Simulation summary

According to HSE12, triclinic SnAu10Ge (space group P-1, triclinic) has a calculated bandgap of 0.00 eV. At the BEEF-vdW level, orthorhombic ZnAg2GeS2Te2 (space group Fmm2, orthorhombic) shows a calculated bandgap of 0.00 eV. According to BEEF-vdW, cubic FeAlSr6O2 (space group Fm-3m, cubic) (uniaxial strain ∥ [111]: -1.5%) has a calculated bandgap of 0.00 eV. According to GW (G0W0@HSE06), rhombohedral BaTiO3 (space group R3m) (+0.5% uniaxial strain along [11-20]) has a calculated bandgap of 4.19 eV. Experimentally, BaTiO3 (P4mm) has a band gap of 3.3 eV (n-type). At the GW (G0W0@r2SCAN) level, orthorhombic Al4PAs3 (space group Pmm2, orthorhombic) (uniaxial strain ∥ [001]: -4.5%) shows a calculated bandgap of 1.86 eV. At the BEEF-vdW level, rhombohedral ZnHg3CdS5 (space group R3m, rhombohedral) (under an applied pressure of 2 GPa) (remark: doubtful: the gap is so narrow that the bands may be crossed or inverted) shows a calculated bandgap of 0.10 eV. According to LMBJ, trigonal ZnCd3S4 (space group P3m1, trigonal) has a calculated bandgap of 2.81 eV. According to HSE06, Sr8BaLaZn2 (space group I4/mmm) has a calculated bandgap of 0.00 eV. At the OFR2 level, hexagonal MoP (molybdenum monophosphide) (space group P-6m2, hexagonal) (+0.5% isotropic strain within the (0001) plane) shows a calculated bandgap of 0.00 eV. As measured, unstrained MoP (P-6m2) has a band gap of 0 eV (a metal, no gap). According to PBEsol, hexagonal GaNiTi (space group P-62m, hexagonal) (-1% isotropic strain within the (10-10) plane) has a calculated bandgap of 0.00 eV. At the HSE06 level, tetragonal CuIrTi (space group I4mm, tetragonal) (using the TiNiCu cell parameters) shows a calculated bandgap of 0.00 eV. According to N12-SX, cubic InAg2Ca (space group Fm-3m, cubic) (under an applied pressure of 3 GPa) has a calculated bandgap of 0.00 eV. According to CAM-B3LYP, orthorhombic Be2Cd2S3Se (space group Amm2, orthorhombic) (under an applied pressure of 7.5 GPa) has a calculated bandgap of 5.52 eV. At the r2SCAN level, tetragonal Cs2SbOF5 (space group I4mm, tetragonal) (using the Cs2BiOF5 cell parameters) shows a calculated bandgap of 3.95 eV. At the CAM-B3LYP level, monoclinic InBi2SbSe6 (space group Pm, monoclinic) shows a calculated bandgap of 3.37 eV. At the HSE06 level, orthorhombic Ag5Cr (space group Cmmm, orthorhombic) shows a calculated bandgap of 0.00 eV.